Simulation summary

| crystal | space group | system | measured | theory | remark | result |
|---|---|---|---|---|---|---|
| cubic Fe2CoNi | Fm-3m | P = 3 GPa | - | vdW-DF-cx | - | density of states within about 0.2 eV of the Fermi energy 1.464 states/eV per atom; average Fermi velocity 1.995 10⁵ m/s; electron spin polarization in an energy window around EF -80.03 %; largest local spin magnetic moment μ_spin 2.643 μB |
| orthorhombic CoCd2 | Fddd | - | - | PW91 | doubtful: it includes the strain energy of another functional's geometry | ΔEf 0.20 eV per atom |
| hexagonal ordered InGa0.5Al0.5Se3 | P-6m2 | - | - | DFT-PBEsol | - | V/N 24.3 Å³ per atom |
| rhombohedral ordered In0.25Al0.75Sb | R3m | - | - | DFT (LDA) | doubtful | unit-cell edge length c 42.89 Å |
| rhombohedral ordered Mg0.625Zn0.375S | R3m | P = 2.5 GPa | - | DFT-PBE | - | volume strain εV -2.989 % |
| tetragonal LaSc2S4Br | P4/mmm | - | - | DFT-r2SCAN | - | ΔEf -2.16 eV per atom |
| GaTe | - | freestanding sheet, uniaxial strain εyy = +1%, y in-plane and ⊥ shortest lattice vector | - | PBEsol+D3 | - | ionisation energy 5.05 eV |
| TaWN2 | Imm2 | +6.75% shear strain between [100] and [001] | - | WC | - | density of states within about 0.2 eV of the Fermi energy 0.356 states/eV per atom; average Fermi velocity 5.300 10⁵ m/s |
| orthorhombic BiPO4 | Cmmm | - | BiPO4 (P21/m): volume = 13.44 Å³/atom (diffraction) | DFT-PBEsol | - | V/N 11.6 Å³ per atom |
| Ga3AsP2O12 | C2 | +1.6% biaxial strain in the (100) plane | - | HSE06@PBE | - | calculated VBM–CBM gap 5.89 eV |
| 14H-SiC | P3m1 | +1.5% biaxial strain in the (10-10) plane, other dimensions held | unstrained SiC (3C, F-43m): smallest direct gap = 6.0 eV (298 K) | GFN1-xTB (tight binding) | - | calculated direct gap Eg,dir 2.849 eV |
| rhombohedral Ga2ScInO6 | R3 | (0001)-plane biaxial strain: -1% | - | DFT-PBEsol | - | elastic strain energy 2.617 meV atom⁻¹; mean in-plane stress (negative in compression) -3.938 GPa |
| tetragonal SrAl2HfO6 | P4/mmm | - | - | SevenNet-l3i5 (machine-learned potential) | - | ΔEf -2.91 eV per atom |
| hexagonal TiHfSi | P63/mmc | (0001)-plane biaxial strain: -1.2% | - | DFT-PBEsol | - | out-of-plane strain normal to (0001) 0.840 % |
| trigonal ordered In0.625Al0.375N | P3m1 | +1.6% biaxial (0001) strain at constant perpendicular cell length | - | PET-OMat-S (machine-learned potential) | - | elastic strain energy 7.070 meV atom⁻¹; mean in-plane stress (negative in compression) 4.850 GPa |
| tetragonal LiMg6GaO8 | P4/mmm | under uniaxial strain of -2% in the [110] direction | - | DFT-PBE | - | average transverse strain 0.372 % |
| rhombohedral Li4SbNi3O8 | R-3m | - | - | DFT-r2SCAN | - | calculated E_CBM − E_VBM over the mesh k-points only (may exceed the true Eg, taken as 0 if below 0.1 eV) 0.00 eV |
| tetragonal GaAl2P3 | I-4m2 | (100)-plane biaxial strain: +1% | - | DFT-PBEsol | - | directional harmonic mean hole mass ⟨1/mh*⟩⁻¹ 0.303 m_e; elastic strain energy 2.166 meV atom⁻¹; mean in-plane stress (negative in compression) 1.755 GPa |
| rhombohedral ReSSe | R3m | - | - | PBE+D3(BJ) | - | V/N 17.8 Å³ per atom |
| tetragonal Pt4CuAl10 | I4/mmm | under uniaxial strain of -2.4% in the [110] direction | - | SevenNet-l3i5 (machine-learned potential) | - | V/N 17.2 Å³ per atom |
| HfZr3TiN5 | Cm | +2.4% uniaxial strain along [001], other dimensions held | - | DFT-PBEsol | - | mean nearest-neighbour distance 2.220 Å; minimum first-shell distance around N 2.178 Å; distance from nitrogen to the furthest atom in its first coordination sphere 2.354 Å |
| defect chalcopyrite HgGa2Se4 | I-4 | - | - | DFT-PBE | - | C33 47.89 GPa; C44 25.75 GPa; ν_VRH 0.254; speed of sound (longitudinal, polycrystalline) 3.114 km/s; isotropic aggregate VS 1.787 km/s; Debye temperature from elastic wave velocities 196.7 K |
| orthorhombic NaCuInS3 | Imm2 | - | - | PBEsol+D3(BJ) | doubtful: it includes the strain energy of another functional's geometry | ΔEf -0.48 eV per atom |
| orthorhombic ordered In0.2Ga0.2Al0.6P | Imm2 | - | - | GFN1-xTB (tight binding) | - | V/N 22.5 Å³ per atom |